DFT results

epsilon-V4Ag2O11 in C2/m, #12 was studied in PBE+U, where its magnetization M equals 0.00 μB/atom. Within GGA-PBEsol, Al2InP3 in P3m1, #156 is found to have a shear sound speed (polycrystalline) of 3.502 km/s and a θD from elastic constants of 414.5 K. In the lab, unstrained PbSe (Fm-3m) shows a volume of 28.45 Å³/atom (120 K, diffraction). Within rev-vdW-DF2, rock-salt PbSe in Fm-3m (+2% uniaxial strain along [110]) is found to have a V/N of 29.6 A^3/atom. V3SeI7 in P63mc, #186 (at 2 GPa) was studied in PET-OMAD-S+D3(BJ) (machine-learned potential), where its V/N equals 24.4 A^3/atom. AlGaNP in R3m, #160 (at 10 GPa) was studied in r²SCAN, where its V/N equals 14.1 A^3/atom. Ti in P6/mmm, #191 was studied in GGA-PBEsol (remark: doubtful: the average over energy may be far from the value at the Fermi level itself, and can even change the other way), where its electronic DOS in a window of about ±0.2 eV centered on the Fermi energy equals 0.972 states/eV per atom. SnGeO4 in Cmmm was studied in SCAN, where its V/N equals 10.7 A^3/atom. Experiment gives NbN (ε, hexagonal, P63/mmc) a formation enthalpy of -234 kJ/mol. Within GGA-PBEsol, NbN in Fm-3m, #225 is found to have a heat of formation of -1.20 eV per atom. MnNiP2S6 in C2 (-2.4% biaxial strain in the (001) plane) was studied in vdW-DF-C09, where its magnetization M equals 0.30 μB/atom. W2VSi3 in Cm was studied in GGA-PBEsol, where its V/N equals 13.9 A^3/atom. NiCoPt6Si8 in Cm, #8 (+3% biaxial strain in the (001) plane, other dimensions held) was studied in GGA-PBEsol, where its average nearest-neighbour interatomic distance equals 2.385 Å, its min. Si–1NN distance equals 2.336 Å and its longest Si bond length in the first coordination shell equals 2.996 Å. Cu3Cr4GdO12 in Immm, #71 was studied in PBE+U, where its maximum local spin moment equals 6.840 μB. Within r²SCAN, Al2TaZr3C2 in P3m1, #156 (-0.75% uniaxial strain along [0001]) is found to have an average transverse strain of 0.202 %. Within PBE+D3(BJ), MoNbS4 in P-6m2, #187 (+1% uniaxial strain along [11-20]) is found to have an average transverse strain of -0.186 %. Within GGA-PBEsol, AlFeLa2O6 in R-3, #148 (-1.5% biaxial strain in the (0001) plane) (remark: doubtful) is found to have an electronic DOS in a window of about ±0.2 eV centered on the Fermi energy of 0.476 states/eV per atom, a spin polarization around the Fermi energy of -100 %, a maximum local spin moment of 0.874 μB and a total energy per atom referenced to zero strain of 5.725 meV atom⁻¹. Within GGA-PBEsol, alpha-MoB2 is found to have an electronic DOS in a window of about ±0.4 eV centered on the Fermi energy of 0.484 states/eV per atom. YLuO3 in P-3m1 (+0.5% biaxial strain in the (0001) plane) was studied in GGA-PBEsol, where its lattice parameter along the a axis equals 3.602 Å, its unit cell dimension c equals 11.35 Å, its calculated density equals 8.119 g/cm3, its average nearest-neighbour interatomic distance equals 2.232 Å, its min. Lu–1NN distance equals 2.152 Å and its longest Lu bond length in the first coordination shell equals 2.494 Å. In the lab, unstrained BN (hexagonal, AA' stacking, P63/mmc) shows a highest zone-centre phonon of 1367 cm⁻¹ (infrared spectroscopy). Within optB88-vdW, BN in Fmm2, #42 (-2.4% biaxial strain in the (010) plane) (remark: without LO-TO splitting) is found to have a highest-frequency Γ mode without LO–TO splitting of 1502 cm⁻¹. Within PBE+U, NiMg2As2O8 in P21/c, #14 is found to have a maximum local spin moment of 1.820 μB. Within GGA-PBE, CrInNa2O4 in C2/m, #12 (remark: without LO-TO splitting) is found to have a highest-frequency Γ mode without LO–TO splitting of 504 cm⁻¹. Within LAK, ordered Mo0.5W0.5O3 in P4mm, #99 is found to have a heat of formation of -2.28 eV per atom. Ti2WZrN4 in P-3m1, #164 (+6.75% shear strain between [1-100] and [11-20]) was studied in GGA-PBEsol, where its average nearest-neighbour interatomic distance equals 2.142 Å, its min. W–1NN distance equals 2.184 Å and its longest W bond length in the first coordination shell equals 2.200 Å. Within LDA, Mn2AsCl in P4mm, #99 (+1.2% biaxial strain in the (001) plane) is found to have a magnetization M of 0.00 μB/atom. Within PET-OMAD-S (machine-learned potential), ordered TaW0.5Mo0.5Al6 in Pmmm, #47 (+3% shear strain between [001] and [010]) is found to have a total energy per atom referenced to zero strain of 3.826 meV atom⁻¹ and a shearing stress (τ) of 2.659 GPa.